First-principles data

When Bi3SbS2Te4 [R3m, rhombohedral] is calculated with MACE-MPA-0+D3(BJ) (machine-learned potential), the volume is 30 Å3/atom.
We ran SCAN on rock-salt SrO ((110)-plane biaxial strain: +2%) and found that its volume is 18 Å3/atom. As measured, unstrained SrO (Fm-3m) has a volume of 17.18 Å³/atom (diffraction).
When In3Al2P3As2 [Cm] is calculated with PET-OMat-S (machine-learned potential), the volume is 25 Å3/atom.
When ordered Pb2SnS1.5Se1.5 [Cm, monoclinic] is calculated with DFT-PBEsol, the volume is 26 Å3/atom.
When pyrite-type PtP2 [Pa-3] is calculated with DFT-r2SCAN, the volume is 16 Å3/atom. In the lab, PtP2 (Pa-3) shows a volume of 15.40 Å³/atom (diffraction).
When Zr2Sn [I4/mcm, tetragonal] is calculated with PET-MAD-S 1.6 (machine-learned potential), the volume is 23 Å3/atom.
We ran MACE-MPA-0 (machine-learned potential) on CaIrO3 [P6322, hexagonal] (at p = 2 GPa) and found that its volume is 13 Å3/atom. Experiment gives CaIrO3 (Cmcm) at ambient pressure a volume of 11.34 Å³/atom (diffraction).
We ran DFT-PBEsol on Sn2Sb2Te3S2 [Cm] and found that its volume is 29 Å3/atom.